First-principles data

crystal; space group; case; functional; remark; result; experimental value
AuPtRuV; Pmmm; +3% biaxial strain in the (100) plane; LDA (VWN); -; total magnetic moment per atom 0.10 Bohr magnetons per atom; -
Tl2SnZn2Te4; C2/m; -; DFT (PBEsol); -; incompressibility 28 GPa; -
Ba₄SeS₂Te; Pmmm; +1.5% uniaxial strain along [001], other dimensions held; DFT (PBEsol); -; static dielectric constant 19.8; -
CoW₂Ta₃; P4/mmm; -; r2SCAN meta-GGA; -; "crystallographic density Dx 16.81 g/cm³; mean nearest-neighbour distance 2.733 Å; lattice parameter a 3.193 Å; c-axis length 9.392 Å; mean distance between the cobalt site and the 8 closest atoms 2.701 Å"; -
AgMnO2; C2/m; +1% biaxial strain in the (100) plane; HSE06 hybrid DFT; not the ground state; "maximum site-projected spin moment 3.534 Bohr magnetons; E_strained − E_unstrained 1.793 meV atom⁻¹; average in-plane stress (tensile positive) 2.276 GPa"; -
AuLaAs; P3m1; -; HSE06 hybrid DFT; -; "electronic density of states near the Fermi level (within about 0.2 eV) 0.502 states/eV per atom; ⟨vF⟩ 4.774 10⁵ m/s"; -
PbAlMn₂; I4mm; -; PET-OMat-S (machine-learned potential); without LO-TO splitting; top zone-centre optical mode 319 cm⁻¹; -
HfSeTe; P3m1; at 3 GPa; sX-LDA; -; mean atomic volume 24.1 A^3/atom; -
GaLi₂LuS₄; I4̄; -; HSE06 hybrid DFT; -; calculated energy band gap 4.21 eV; -
Al3NPAs; P3m1; -; PET-OMAD-S (machine-learned potential); -; "polycrystalline shear modulus in the Voigt-Reuss-Hill approximation 37.11 GPa; Young's modulus E in the Hill approximation 98.03 GPa; elastic stiffness c11 131.1 GPa; elastic stiffness c12 68.28 GPa; elastic stiffness c13 56.02 GPa; elastic stiffness c33 207.4 GPa"; -
K3RbAg2Sb2; Pm; -; r²SCAN+D4; -; directional harmonic mean hole mass ⟨1/mh*⟩⁻¹ 1.683 m₀; -
AuNb₂C; P6₃/mmc; -; TM; -; E_f -0.48 eV per atom; -
Ga₂TeSe₂; Cm; -; r²SCAN+D3(BJ); doubtful: the cell and its end members may not have kept one structure; ΔH_mix relative to Ga₂Se₃ (C2/m) and Ga₂Te₃ (C2/m) 17.75 meV atom⁻¹; -
MoTiGe₂; Imm2; -; r²SCAN+D3(BJ)-ATM; -; E_f -0.16 eV per atom; -
LiO; C2/m; -; GW (G0W0 from r²SCAN); -; calculated minimum direct band gap 6.657 eV; LiO (P63/mmc): optical gap 3.0 eV (powder, 295 K, UV/Vis diffuse reflectance)
YZrF6; Fm-3m; +1.5% uniaxial strain along [110]; HSE06 hybrid DFT; -; calculated energy band gap 0.00 eV; -